First-principles data

In4TeSe2S (space group No. 156), Sb(Se) center (site 2 of 2), 1 out of 8 by PBE+D3(BJ) (remark: doubtful: the moment doesn't fit the electron count, so bands are partly filled on this k-mesh) => net spin magnetic moment per cell 0.543 Bohr magnetons, largest local magnetic moment (spin contribution) 0.053 Bohr magnetons
TaNb2N3 (space group No. 187) by PET-OMat-S (machine-learned potential) => V/N 11 A^3/atom
ZrTiNb2B8 (space group No. 65) by PET-OMat-S (machine-learned potential) => arithmetic mean of the Voigt and Reuss shear moduli 216.0 GPa, VRH Young's modulus 500.8 GPa, highest Γ-point phonon frequency of the simulation cell 837.2 cm⁻¹, mixing energy relative to ZrNb3B8 and ZrTi3B8 in the P6/mmm structure -10.14 meV per atom, Poisson's ratio νH in the Hill approximation 0.159, polycrystalline longitudinal elastic wave velocity vl 9.376 km/s
cobalt disilicide, (110) slab, ca. 10 Å thick, outermost cobalt exchanged for nickel by DFT-PBEsol => density of states within about 0.2 eV of the Fermi energy 0.464 states/eV per atom, spin polarization near the Fermi level -12.32 %
Li6SbAs (space group No. 166), (10-10)-oriented surface, d_slab = 5.2 Å by DFT-PBEsol => electron work function 3.6 eV
rocksalt nickel monoxide by DFT-PBEsol (remark: not the ground state) => density of states within about 0.4 eV of the Fermi energy 0.873 states/eV per atom, spin polarization near the Fermi level -20.23 %, largest local magnetic moment (spin contribution) 0.943 Bohr magnetons; vs measured: ordered moment = 2 μB (for Ni, bulk)
gallium sesquisulfide (space group No. 148), (11-20)-oriented surface, d_slab = 12.4 Å by DFT-r2SCAN (remark: doubtful: the cells may differ in a second way, such as a distortion that only some of them made, so their differences needn't come from the stated change) => calculated energy band gap 2.1 eV; vs measured: bulk Ga2S3 (α, monoclinic, Cc): optical gap = 3.44 eV
CdZnTe2 (space group R3m) by DFT-HSE06 => calculated energy band gap 1.9 eV
magnesium tin nitride (space group No. 160), S(N) center (next to 3 Mg and 1 Sn), 1 out of 14 by DFT-r2SCAN => unit-cell edge length a 3.466 angstrom, cell parameter along the c axis 16.89 angstrom, ⟨d⟩ from the doped site to its 4 NNs 2.420 angstrom, ΔV/V (per-atom volumes) 4.236 %
germanium diselenide (space group No. 164), P(Se) center, with 12.5% phosphorus by DFT (LDA) => density of states within about 0.4 eV of the Fermi energy 0.299 states/eV per atom
BaCa2S3 (space group No. 164), (11-20)-oriented surface, d_slab = 8.3 Å by HSE06@PBE => electron affinity (EA) 1.6 eV
beta-quartz silicon dioxide by WC => V/N 14 A^3/atom; vs measured: volume = 13.23 Å³/atom (diffraction)
CdAg5In2 (space group No. 139) by DFT-PBEsol => density of states within about 0.4 eV of the Fermi energy 0.288 states/eV per atom
Ta2VC3 (space group No. 71), (001)-oriented surface, d_slab = 9.2 Å by DFT-PBEsol => electron work function 4.0 eV
SnSiO4 (space group No. 65) by r²SCAN+rVV10 => V/N 10 A^3/atom
zinc-blende CdTe (space group F-43m), neutral Cd-on-Te antisite, 32-atom cell by DFT (LDA) (remark: doubtful: the moment doesn't fit the electron count, so bands are partly filled on this k-mesh) => net spin magnetic moment per cell 0.600 Bohr magnetons, largest local magnetic moment (spin contribution) 0.046 Bohr magnetons
ZnSe2O5 (space group Pbcn), N substituting for O (site 1 of 3), 1 in 20 by DFT-PBEsol => calculated widest DOS gap near the Fermi level EF 2.652 eV, calculated HOMO-LUMO energy gap ΔEHL 0.038 eV
In3GaN4 (space group No. 160), (11-20)-oriented surface, d_slab = 6.9 Å by DFT-PBEsol => electron affinity (EA) 4.6 eV
CsLaS2 (space group No. 166) by DFT-HSE06 => calculated energy band gap 3.3 eV
K4Na4SiGe3As8 (space group C2) by DFT-PBEsol => calculated energy band gap 0.6 eV
Zn5S2Te3 (space group No. 160), (11-20)-oriented surface, d_slab = 8.2 Å by PBE0 => ionisation energy 6.3 eV
Al2PSb (space group No. 160), (11-20)-oriented surface, d_slab = 6.2 Å by DFT-PBEsol => surface energy per unit area 0.7 J/m²
InSn (space group No. 123) by revPBE => calculated energy band gap 0.0 eV; vs measured: InSn (phase not stated): band gap = 0 eV (a metal, no gap)
Zr2Ti2NbN5 (space group No. 12), (100)-oriented surface, d_slab = 13.4 Å by DFT-r2SCAN => electron work function 3.7 eV